Computed values

Ag$_2$Cs$_3$I in P4/mmm, #123
functional: LDA
remark: doubtful: it relaxed to a cell whose proportions differ from the given one's by over 8%
E$_f$: -0.48 eV atom⁻¹

Al$_2$AgCuC$_2$O$_2$Cl$_8$ in P1, #1
functional: rVV10
lowest optical-branch frequency at the BZ center (negative for an imaginary mode): 27.44 cm^-1

Li3LaBi2 in P-3m1
functional: LDA
remark: doubtful: the gap is so narrow that the bands may be crossed or inverted
calculated VBM–CBM gap: 0.12 eV

Cu$_2$Mo in R-3m, #166
functional: LDA
remark: doubtful: it includes the strain energy of another functional's geometry
E$_f$: 0.29 eV atom⁻¹

CaBaS$_2$ in R-3m, #166, ε$_{biax}$ = +1.6% in the (0001) plane, all other strains zero
functional: WC
remark: without LO-TO splitting
highest-frequency Γ mode without LO–TO splitting: 236 cm^-1

W$_3$Nb in Immm, #71
functional: mBEEF
near-Fermi-level density of states (DOS, window half-width ≈ 0.2 eV): 0.377 states/eV per atom
ΔE relative to Fm-3m: 9.36 meV per atom

MgSrSi in Pnma, #62
functional: r²SCAN
calculated VBM–CBM gap: 0.23 eV

PtRu$_4$Ti$_3$ in Pmmm, #47
functional: LDA
near-Fermi-level density of states (DOS, window half-width ≈ 0.2 eV): 0.656 states/eV per atom

Zn$_4$MgSeTe$_4$ in Imm2, #44
functional: MACE-MPA-0 (machine-learned potential)
E$_f$: -0.63 eV atom⁻¹

Ti$_2$CdC in R3m, #160
functional: PET-OMat-S (machine-learned potential)
isotropic shear modulus μ (Hill approximation): 58.23 GPa
isotropic Young's modulus in the Voigt–Reuss–Hill (VRH) scheme: 148.8 GPa
c$_{11}$: 237.4 GPa
c$_{12}$: 76.71 GPa
c$_{13}$: 45.53 GPa
c$_{33}$: 201.9 GPa

Mg$_2$C$_3$ in C2/m, #12, +3.6% [001] uniaxial strain, lateral dimensions fixed
functional: LDA
elastic strain energy: 7.282 meV per atom
axial stress under uniaxial loading (tensile positive): 6.035 GPa

NbSr$_2$O$_4$ in I4/mmm, #139, +1% axial strain in the [110] direction
functional: HSE06
atomic volume: 14.5 Å³ per atom

cubic spinel In$_2$CdO$_4$, -0.5% axial strain in the [001] direction
functional: HSE06
lowest optical-branch frequency at the BZ center (negative for an imaginary mode): 89.03 cm^-1

InCu$_2$Pt in P4/mmm, #123
functional: PBEsol
direction-averaged ρλ: 9.362 10⁻¹⁶ Ω m²
in-plane ρ$_0$ × λ (⊥ c): 8.900 10⁻¹⁶ Ω m²
ρλ figure of merit for c-axis transport: 10.45 10⁻¹⁶ Ω m²
Poisson's ratio ν$_H$ in the Hill approximation: 0.355
isotropic aggregate V$_P$: 4.323 km/s
aggregate shear-wave velocity V$_S$: 2.047 km/s

ReRu2 in P63/mmc
functional: r2SCAN-L
near-Fermi-level density of states (DOS, window half-width ≈ 0.2 eV): 0.764 states/eV per atom

Ga2Al5As4Sb3 in R3m
functional: MACE-MPA-0 (machine-learned potential)
c$_{44}$: 24.49 GPa
Poisson's ratio ν$_H$ in the Hill approximation: 0.302
calculated Vickers hardness (empirical relation): 4.202 GPa
isotropic aggregate V$_P$: 4.785 km/s
aggregate shear-wave velocity V$_S$: 2.547 km/s
θ$_D$^el: 286.1 K

AuPt in P4/nmm, #129, 2/2 SL
functional: LDA
near-Fermi-level density of states (DOS, window half-width ≈ 0.4 eV): 0.893 states/eV per atom

Fe$_2$CaS$_4$ in I4/m, #87
functional: r²SCAN
magnetization M: 0.00 μ_B/atom

ZnCuRhY in F-43m, #216
functional: PBEsol
near-Fermi-level density of states (DOS, window half-width ≈ 0.2 eV): 0.567 states/eV per atom
average Fermi velocity: 5.645 10⁵ m/s
isotropic shear modulus μ (Hill approximation): 4.43 GPa
isotropic Young's modulus in the Voigt–Reuss–Hill (VRH) scheme: 13.12 GPa
c$_{11}$: 120.6 GPa
c$_{12}$: 114.8 GPa

rutile SnO$_2$, (100) in-plane biaxial strain of +1%
functional: HSE06
calculated VBM–CBM gap: 2.81 eV
experimental value: SnO2 (P42/mnm): band gap 3.5 eV (n-type electrode)

In2Al3P4Sb in R3m, +1% biaxial strain in the (11-20) plane
functional: GFN1-xTB (tight binding)
atomic volume: 23.9 Å³ per atom

Pt$_2$PdSb$_2$ in R-3m, #166
functional: PET-OMat-S (machine-learned potential)
E$_f$: -0.37 eV atom⁻¹

Te2Se in R3m, at 0.5 GPa
functional: rev-vdW-DF2
lowest optical-branch frequency at the BZ center (negative for an imaginary mode): 90.78 cm^-1
Tr(κ$_L$)/3 at 300 K: 3.046 W m⁻¹ K⁻¹
κ$_{ph}$(300 K) perpendicular to the c axis: 3.954 W m⁻¹ K⁻¹
lattice thermal conductivity parallel to c (300 K): 1.228 W m⁻¹ K⁻¹
direction-averaged lattice contribution to the thermal conductivity at 300 K with every element isotopically pure: 3.079 W m⁻¹ K⁻¹

AlGa$_3$N$_4$ in I-42m, #121, -4.5% axial strain in the [001] direction
functional: r²SCAN
elastic strain energy: 12.13 meV per atom
axial stress under uniaxial loading (tensile positive): -7.169 GPa

TiNbO4 in I-4m2, +1% uniaxial strain along [001]
functional: r²SCAN
near-Fermi-level density of states (DOS, window half-width ≈ 0.2 eV): 0.417 states/eV per atom
spin polarisation in the vicinity of the Fermi level: 76.53 %
maximum spin magnetic moment on a single atom: 0.440 μ_B
elastic strain energy: 0.483 meV per atom
axial stress under uniaxial loading (tensile positive): 1.124 GPa

MgCu$_2$GeS$_2$Te$_2$ in Fmm2, #42
functional: PBEsol
remark: without LO-TO splitting
highest-frequency Γ mode without LO–TO splitting: 318 cm^-1

AlB$_2$N$_3$ in P-4m2, #115
functional: r2SCAN+D3(BJ)
atomic volume: 7.2 Å³ per atom

CdCaOTe in P6$_3$mc, #186
functional: HSE06
lowest optical-branch frequency at the BZ center (negative for an imaginary mode): 38.86 cm^-1

InCu$_2$Y$_2$ in Immm, #71
functional: PET-OMat-S (machine-learned potential)
E$_f$: -0.38 eV atom⁻¹

Ru2Cu in R32, on the lattice of Ru2Pt
functional: PBEsol
near-Fermi-level density of states (DOS, window half-width ≈ 0.2 eV): 1.422 states/eV per atom
Drude plasma energy ħω_p averaged over directions: 2.841 eV
unscreened plasma energy in the basal plane: 2.924 eV
Drude ħω_p (c-axis component): 2.666 eV
direction-averaged ρλ: 10.41 10⁻¹⁶ Ω m²
in-plane ρ$_0$ × λ (⊥ c): 10.68 10⁻¹⁶ Ω m²

AuCa$_2$P in Fm-3m, #225
functional: LDA
remark: doubtful: the gap is so narrow that the bands may be inverted
directionally averaged hole effective mass (harmonic mean): 0.064 m0

BaS$_3$ in P-42$_1$m, #113
functional: HSE06
calculated E$_g$ (direct): 2.444 eV
experimental value: BaS3 (P-421m): optical gap 2.6 eV (give or take 0.1, at room temperature, from a Tauc plot of transmittance, on a polycrystalline film)